Calculated properties

At the HSE06+D3 level, β-acetonitrile (MeCN) [Cmc21, #36] (pressurized to 4 GPa) shows a cell length a of 5.496 Å, a unit cell dimension b of 4.899 Å, a unit-cell edge length c of 7.239 Å, a mass density of 1.399 g/cm^3, an average nearest-neighbor distance of 1.110 Å and a minimum first-shell coordination distance d_min of N of 1.153 Å. Experimentally, C2H3N (Cmc21) has a = 6.187, b = 5.282, c = 7.887 Å (206 K, diffraction, on the paper's own axes).